[MS1] AlPdY [Pnma], (001)-oriented surface, 3.8 Å thin film: vacuum work function = 2.8 eV
[HISS] Pt2IrY3Mg3 [P-62m]: calculated electronic band gap = 0.0 eV
[DFT (PBEsol)] MgIn2Ga [I-4m2]: near-Fermi-level density of states (DOS, window half-width ≈ 0.2 eV) = 0.382 states/eV per atom, mean Fermi speed = 12.55 10⁵ m/s, Voigt–Reuss–Hill shear modulus = 9.66 GPa, E_VRH = 27.15 GPa, C11 = 57.36 GPa, C12 = 45.08 GPa
[MS-B86bl] Zn3Zr [P6_3/mmc], (0001)-oriented surface, 10.8 Å thin film: vacuum work function = 3.7 eV
[hybrid DFT (HSE06)] Ag3PS4 [Pmn21], Bi substituting for Ag (site 1 of 2), 1 in 12: calculated max. energy gap near EF = 1.998 eV, calculated E_gap (HOMO-LUMO) = 1.998 eV [measured: undoped Ag3PS4 (Pmn21): band gap 2.43 eV (powder, diffuse reflectance)]
[DFT (PBEsol)] La2Sb [Pnma], (001)-oriented surface, 10.5 Å thin film: surface energy γ = 0.9 J m-2
[DFT (PBEsol)] Nb6Mg3O11 [P-3m1], Br dopant on an O site (BrO) (next to 1 Mg and 3 Nb), 1-in-22 replacement: ΔE_sub = 3.7 eV
[r2SCAN+rVV10] Pd6Sb2P [P31m], neutral Pd-site vacancy (VPd) (11-fold site), supercell size: 27 atoms: near-Fermi-level density of states (DOS, window half-width ≈ 0.4 eV) = 0.479 states/eV per atom
[hybrid DFT (HSE06)] Co2AlSi2 [P-3m1], Mg substituting for Co, 1 in 12: near-Fermi-level density of states (DOS, window half-width ≈ 0.4 eV) = 0.178 states/eV per atom
[SOGGA] Al2CuCo2 [R-3m], Ga dopant on a Co site (GaCo), 1-in-14 replacement (remark: doubtful): total spin moment per cell = 14.12 μB
[hybrid DFT (HSE06)] SnZrScC [P6_3mc], (11-20)-oriented surface, 5.0 Å thin film: near-Fermi-level density of states (DOS, window half-width ≈ 0.2 eV) = 0.490 states/eV per atom
[DFT (PBEsol)] Cd2MgO3 [Cmc2_1], (100)-oriented surface, 10.5 Å thin film: valence band maximum below the vacuum level = 6.0 eV
[DFT (PBEsol)] Bi2RhTi4 [C2/c], neutral Ti-site vacancy (VTi), 28-atom supercell, referenced to the pure elements: ΔEf = 1.9 eV
[r2SCAN+D3(BJ)] AsP [P21/m], sheet, 2 layers: cleavage energy = 0.3 J m-2
[DFT (r2SCAN)] InTl4Br5 [I4/m]: volume = 37 Å³/atom
[DFT-LDA] Zn3Ta [P6_3/mmc], (0001)-oriented surface, 20.0 Å thin film: vacuum work function = 4.6 eV
[hybrid DFT (HSE06)] NbLaCa2O6 [C2/m]: lattice parameter a = 9.943 angstrom, b-axis length = 5.894 angstrom, c = 5.785 angstrom, mass per unit volume = 4.763 g/cm^3, average nearest-neighbour interatomic distance = 2.097 angstrom, average bond length from Ca to its 5 closest atoms = 2.390 angstrom
[PET-OMAD-S (machine-learned potential)] Cu2HgSnS4 [I-42m], Ge substituting for Cu, 1 in 8: ΔE_sub = 1.5 eV
[GFN1-xTB (tight binding)] B10N8AsP [C222]: energy of mixing ΔE_mix (reference states: B5N4P and B5N4As, both in space group I-4m2) = 2.007 meV per atom
[SCAN+rVV10] Pd2CuSn [P4/mmm], neutral Pd-on-Sn antisite, 32-atom cell: near-Fermi-level density of states (DOS, window half-width ≈ 0.4 eV) = 0.329 states/eV per atom
[vdW-DF2] Hf3Zr5N8 [P-1], neutral Zr vacancy (site 2 of 3), 32-atom cell: near-Fermi-level density of states (DOS, window half-width ≈ 0.4 eV) = 0.290 states/eV per atom
[DFT (r2SCAN)] Ni5Cr3 [Cmmm], Cu dopant on a Ni site (CuNi) (site 1 of 3), 1-in-20 replacement (remark: doubtful): ΔE_sub = 0.2 eV
[DFT (r2SCAN)] BiSnAuPd [P3m1], (11-20)-oriented surface, 4.3 Å thin film: surface energy γ = 0.6 J m-2
[r2SCAN+SOC] PtRhScMg [F-43m] (remark: doubtful: it includes the strain energy of another functional's geometry): formation enthalpy = -1.0 eV atom⁻¹
[DFT (r2SCAN)] Al4PdIr3La2 [P-4m2], Au dopant on a Pd site (AuPd), 1-in-4 replacement: lattice parameter a = 4.254 angstrom, c = 10.54 angstrom, ⟨dNN⟩ (dopant site, 4-fold coordination) = 2.541 angstrom, change in average atomic volume = 0.314 %
[PET-OMat-S (machine-learned potential)] Pt8Te [I4/mmm]: lowest Γ-point phonon frequency excluding acoustic modes (imaginary reported as negative) = 31.41 cm⁻¹
[r2SCAN+SOC] AlAg2Ba [P6_3/mmc], (10-10)-oriented surface, 11.9 Å thin film: near-Fermi-level density of states (DOS, window half-width ≈ 0.2 eV) = 0.615 states/eV per atom
[B3PW91] TiSe3 [P21/m]: calculated max. energy gap near EF = 0.905 eV, calculated E_gap (HOMO-LUMO) = 0.905 eV
[DFT (PBEsol)] bridgmanite (magnesium metasilicate), Hf dopant on a Mg site (HfMg), 1-in-8 replacement: ΔE_sub = 4.9 eV
[DFT (PBEsol)] GaSc4GeC2 [P-6m2], (11-20)-oriented surface, 8.2 Å thin film (remark: doubtful): near-Fermi-level density of states (DOS, window half-width ≈ 0.2 eV) = 0.421 states/eV per atom
[hybrid DFT (HSE06)] InMg2N [P6_3/mmc], (11-20)-oriented surface, 4.8 Å thin film: near-Fermi-level density of states (DOS, window half-width ≈ 0.2 eV) = 0.409 states/eV per atom
[r2SCAN+D4+SOC] Cd2ZnS2Te [Imm2]: electron effective mass = 0.13 m_e